PBEsol0 run on monoclinic Be2Zn3CdSe2Te4 [C2], +2% [100] uniaxial strain, lateral dimensions fixed finished: calculated energy band gap = 2.60 eV
LDA run on MgCuAgSiSe4 [I-4] finished: cell volume per atom = 22.6 Å3/atom
r2SCAN run on Ni2CuAl [P4/mmm] finished: theoretical density = 7.705 g/cm^3, mean NN distance = 2.478 Å, a-axis lattice constant = 3.666 Å, c-axis length = 3.333 Å, Ni-site bond length averaged over the 12 nearest neighbours = 2.516 Å
PBEsol run on tetragonal potassium yttrium tetrafluoride (KYF4) [P4/mmm] finished: elastic stiffness constant C33 = 103.7 GPa, elastic stiffness constant C44 = 25.97 GPa, ν_VRH = 0.275, longitudinal sound velocity v_l (polycrystalline) = 5.578 km/s, isotropic aggregate V_S = 3.105 km/s, Debye temperature from elastic wave velocities = 417.8 K
PET-OMat-S (machine-learned potential) run on tetragonal Hf3SnO8 [I-42m], (001)-plane biaxial strain: +3.6% finished: total energy per atom referenced to zero strain = 43.34 meV atom⁻¹, mean biaxial stress (tension positive) = 16.03 GPa
PET-OMat-S (machine-learned potential) run on trigonal Ca2SF2 [P-3m1], sheared by +3% between the [0001] and [1-100] axes (remark: without LO-TO splitting) finished: top zone-centre optical mode = 319 cm-1
r2SCAN run on cubic Cs2RbRhCl6 [Fm-3m] finished: lowest optical-branch frequency at the BZ center (negative for an imaginary mode) = 10.27 cm-1, average high-frequency dielectric constant = 2.916, static refractive index n(0) averaged over directions = 1.708, extraordinary minus ordinary refractive index = 0.000
MACE-MPA-0 (machine-learned potential) run on monoclinic LuWO4 [P2/c], (010)-plane biaxial strain: +1.6% finished: lowest optical-branch frequency at the BZ center (negative for an imaginary mode) = 76.25 cm-1
PET-MAD-S 1.6 (machine-learned potential) run on monoclinic PdCu [C2/m], in the unit cell of PdAu finished: lowest optical-branch frequency at the BZ center (negative for an imaginary mode) = 69.36 cm-1
LDA run on hexagonal beryllium nitride (remark: without LO-TO splitting) finished: top zone-centre optical mode = 1134 cm-1
PBEsol run on Heusler MnRh2Ge [Fm-3m] finished: DOS within ~0.2 eV of E_F = 0.533 states/eV per atom, avg. Fermi velocity v_F = 3.822 10⁵ m/s, spin polarisation of the electronic states near the Fermi level = 4.30 %, largest on-site spin moment = 3.681 μ_B
LDA run on trigonal ZrTaSnS6 [P3m1], at 2 GPa finished: DOS within ~0.2 eV of E_F = 0.271 states/eV per atom
r2SCAN run on Ca2CdP2 [P3m1] finished: calculated energy band gap = 1.23 eV; vs measured: Ca2CdP2 (Cmc21): optical gap = 1.98 eV (at an unstated temperature, by optical measurements)
r2SCAN run on monoclinic Cs2KSc3Te6 [C2/m] (remark: without LO-TO splitting) finished: top zone-centre optical mode = 235 cm-1
vdW-DF-cx run on δ-gallium selenide, +2% [1-100] uniaxial strain, lateral dimensions fixed finished: calculated energy band gap = 0.71 eV; vs measured: GaSe (P63mc): band gap = 2.3 eV (film, 3 layers, 77 K, scanning tunnelling spectroscopy)
OFR2 run on rhombohedral ordered Sn0.6Ge0.1Si0.3 [R3m] (remark: doubtful: the k-mesh, or the interpolation on it, may be too coarse) finished: DOS within ~0.2 eV of E_F = 0.122 states/eV per atom
PBEsol run on rhombohedral Mg2Cd3SSe4 [R3m] finished: orientationally averaged effective hole mass (harmonic average) = 0.320 mₑ, Voigt–Reuss–Hill shear modulus = 15.59 GPa, VRH Young's modulus = 42.47 GPa, elastic stiffness constant C11 = 77.67 GPa, elastic stiffness constant C12 = 41.13 GPa
PBEsol run on tetragonal La4SnSeS2 [I-4m2] finished: longitudinal sound velocity v_l (polycrystalline) = 4.448 km/s, isotropic aggregate V_S = 2.472 km/s, Debye temperature from elastic wave velocities = 271.0 K
BLYP run on hexagonal SrNi2Zn3 [P6/mmm] finished: calculated energy band gap = 0.00 eV
PET-OMat-S (machine-learned potential) run on rhombohedral V6WO12 [R-3] finished: Voigt–Reuss–Hill shear modulus = 75.62 GPa, VRH Young's modulus = 199.1 GPa, elastic stiffness constant C11 = 278.8 GPa, elastic stiffness constant C12 = 146.7 GPa, elastic stiffness constant C13 = 112.2 GPa, elastic stiffness constant C33 = 325.8 GPa
PET-MAD-S 1.6+D3(BJ) (machine-learned potential) run on KSnF3 [P21/m] finished: cell volume per atom = 18.9 Å3/atom; vs measured: KSnF3 (P-1): volume = 19.00 Å³/atom (293 K, diffraction)
PBEsol run on Li4NCl [R-3m], -1% biaxial strain in the (0001) plane finished: lowest optical-branch frequency at the BZ center (negative for an imaginary mode) = 139.7 cm-1, average κ_L at 300 K = 3.585 W m⁻¹ K⁻¹, κ_L perpendicular to c at 300 K = 3.936 W m⁻¹ K⁻¹, lattice contribution to the c-axis thermal conductivity at 300 K = 2.884 W m⁻¹ K⁻¹, mean κ_lat of the monoisotopic crystal at T = 300 K = 3.629 W m⁻¹ K⁻¹
PBEsol run on hexagonal Ra2SrBr6 [P-62m] finished: cell volume per atom = 32.5 Å3/atom
PBEsol run on LaY2Tl3Se6 [C2/m] finished: E_f = -1.38 eV atom⁻¹